Calculated properties

Formula	Space group	System	measured	Theory	Remark	ω_max(Γ) [cm⁻¹]
trigonal Cd3Zn3SeTe5	No. 156	-	-	Stillinger-Weber (force field)	without LO-TO splitting	288
ThO2	Fm-3m	-	highest zone-centre phonon = 466 cm⁻¹ (by Raman spectroscopy, on a single crystal)	GGA-PBEsol	without LO-TO splitting	451
monoclinic GaAl3P3Sb	No. 8	pressurized to 2 GPa	-	HSE	without LO-TO splitting	442
trigonal B2Al4Sb5As	No. 156	-	-	HSE	without LO-TO splitting	607
monoclinic Zr2HgI2Br2	No. 12	-	-	LDA	doubtful: it relaxed to a cell whose proportions differ from the given one's by over 8%; without LO-TO splitting	258
hexagonal SrLiAs	No. 194	-	-	HSE	without LO-TO splitting	388
rhombohedral KLaTl2I6	No. 146	-	-	SevenNet-0 (machine-learned potential)	without LO-TO splitting	110
rhombohedral Ba2OS	No. 166	-	-	GGA-PBEsol	without LO-TO splitting	290
NbAl2	P6/mmm	-	-	GGA-PBEsol	without LO-TO splitting	390
tetragonal Pd3Au	No. 139	-0.75% equibiaxial strain in (100)	-	r²SCAN	without LO-TO splitting	203
trigonal Zr3SSeTe4	No. 156	-	-	r2SCAN+rVV10	without LO-TO splitting	283
rhombohedral BaCdSe2O6	No. 148	lattice fixed to that of BaSrSe2O6	-	GGA-PBEsol	without LO-TO splitting	743